Computed values

Crystal	Space group	System	Method	Remark	Result	measured
LaRu	Pm-3m	-	r2SCAN+SOC	-	formation energy from the elements -0.05 eV per atom	-
Ag₃GeS₄	I4̄2m	-	DFT (LDA)	-	volume per atom 21.0 Å³/atom	-
HfS₄Si	I4₁/amd	-	DFT (r2SCAN)	without LO-TO splitting	maximum zone-center phonon frequency (no LO-TO splitting) 586 1/cm	-
BaSi2	P6/mmm	+1% uniaxial strain along [11-20], other dimensions held	DFT (LDA)	without LO-TO splitting	maximum zone-center phonon frequency (no LO-TO splitting) 429 1/cm	BaSi2 (orthorhombic, Pnma): highest zone-centre phonon = 486 cm⁻¹ (film, Raman microscopy)
paratellurite (O₂Te)	-	-1.2% axial strain in the [100] direction	DFT (r2SCAN)	without LO-TO splitting	maximum zone-center phonon frequency (no LO-TO splitting) 780 1/cm	unstrained O2Te (alpha-O2Te tetragonal, P41212): highest zone-centre phonon = 784 cm⁻¹ (single crystal, polarized Raman)
cesium rubidium rhodium chloride Cs₂RbRhCl₆	Fm3̄m	sheared by +4.5% between the [110] and [001] axes	DFT (r2SCAN)	-	mean nearest-neighbor separation 2.702 Å; minimum first-shell distance around Rb 3.069 Å; longest Rb–neighbour distance in the first coordination sphere 3.070 Å	-
rubidium beryllium arsenide RbBe₄As₃	P4/mmm	-	MACE-MPA-0+D3(BJ) (machine-learned potential)	without LO-TO splitting	maximum zone-center phonon frequency (no LO-TO splitting) 549 1/cm	-
Li2CaThTe4	P2/m	-	r2SCAN+SOC	-	volume per atom 30.5 Å³/atom	-